Calculated properties

Q: What does r²SCAN give for the (110) surface of Mg3Sc4Rh (P4/mmm) (11.5 Å film) (remark: doubtful)?
A: The maximum local spin moment is 0.439 Bohr magnetons.

Task: estimate the HISS result for a (1 1 0) slab of ordered HgS0.5Se0.5 (I-42d) (thickness t = 6.4 Å).
Answer: ionization potential (IP) 6.2 eV

Q: What does r²SCAN give for a (1 1 0) slab of Br4Cs5H (I4/mmm) (thickness t = 10.7 Å)?
A: The surface energy per unit area is 0.1 J/m2.

Q: What does HSE06 give for a (110) surface slab of BaPdS2 (thickness ≈ 11 Å, Sr substituted for the outermost Ba)?
A: The theoretical minimum direct band gap is 1.615 eV.

Q: What does PBEsol+D3 give for a neutral Se-on-Te antisite (site 1 of 3) in a sheet of Ga5InSe3Te3 (supercell of 36 atoms)?
A: The theoretical maximum bandgap in the neighbourhood of the Fermi energy is 1.614 eV and the theoretical energy of the lowest unoccupied state relative to the highest occupied state is 1.614 eV.

Q: What does LDA give for Br4Cl2PdRb2 (I4/mmm) (remark: doubtful: it includes the strain energy of another functional's geometry)?
A: The heat of formation is -1.3 eV/atom.

Q: What does HSE06 give for a neutral Ga vacancy defect in Fe4Ga2Ni (R-3m) (28-atom supercell, referenced to the pure elements) (remark: doubtful: it includes the strain energy of another functional's geometry)?
A: The energy of formation is 1.7 eV.

Task: estimate the PBEsol result for Ga replacing Si (site 2 of 3) in Ca2Ir3PtSi4 (C222) (1 of 12 replaced).
Answer: substitution energy E_sub 0.6 eV

Task: estimate the SCAN result for P replacing O (site 2 of 2) in GeO2 (I-4) (1 of 24 replaced) (remark: doubtful: it includes the strain energy of another functional's geometry).
Answer: substitution energy E_sub 3.9 eV

Q: What does r²SCAN give for Fe2OS2Sr (Pmmn) (remark: not the ground state)?
A: The a is 3.804 Å, the unit-cell edge length b is 9.305 Å and the cell parameter along the c axis is 6.414 Å.
As measured, Fe2OS2Sr (Pmmn) has a = 3.869 Å (10 K, neutron powder diffraction, on the paper's own axes).

Task: estimate the r²SCAN result for Cu2I4Mg (I-42m).
Answer: VRH shear modulus G 10.56 GPa, Young's modulus (Voigt–Reuss–Hill average) 27.06 GPa, elastic modulus C11 31.35 GPa, elastic modulus C12 18.92 GPa, elastic modulus C13 15.34 GPa and elastic modulus C33 25.53 GPa

Task: estimate the r2SCAN+D3(BJ)-ATM result for the (010) surface of Cu2SiSe3 (Imm2) (11.5 Å film).
Answer: surface energy per unit area 0.4 J/m2